Calculated properties

GLLB-SC gives MgZnSe2 (R3m) an electron effective mass of 0.16 mₑ.
r2SCAN predicts that LuScAl4S8 (C2/m) has a ΔHf of -1.44 eV atom⁻¹.
LDA gives MgYGaO4 (Imma) an electron effective mass of 0.31 mₑ.
GW (G0W0@r2SCAN) gives AlP (P42/mnm) (-3% uniaxial strain along [001]) a theoretical smallest valence-to-conduction band gap at the same k-point of 3.427 eV. As measured, unstrained AlP (phase not stated) has a smallest direct gap of 3.62 eV (77 K).
r2SCAN gives B2 LuZn (Pm-3m) a V/N of 20.7 Å3/atom. In the lab, it shows a volume of 21.27 Å³/atom (diffraction).
PET-MAD-S 1.6+D3(BJ) (machine-learned potential) predicts that NaCl-type BaTe ((001) biaxial strain, ε = -1.5%) has an energy relative to the unstrained structure of 5.164 meV per atom and a mean in-plane stress σ∥ (positive = tensile) of -1.375 GPa.
PBEsol predicts that Li3As (Pm-3n) has a V/N of 14.4 Å3/atom. As measured, Li3As (P63/mmc) has a volume of 16.27 Å³/atom (diffraction).
LDA predicts that LaCd2SnGe (I4mm) has a V/N of 23.7 Å3/atom.
r2SCAN predicts that BaH2 (Pnma) (remark: without LO-TO splitting) has a highest-frequency Γ mode without LO–TO splitting of 982 1/cm.
r2SCAN gives In2Ga3P4As (R3m) an a-axis lattice constant of 4.006 angstrom, a unit-cell edge length c of 49.45 angstrom, a theoretical density of 4.622 g/cm³ and a mean nearest-neighbor separation of 2.429 angstrom.
MS2 gives CsAlSeS (Ama2) (+0.5% axial strain in the [001] direction) a theoretical smallest valence-to-conduction band gap at the same k-point of 3.667 eV.
r2SCAN predicts that Al3InN2PAs (Cm) has a V/N of 16.6 Å3/atom.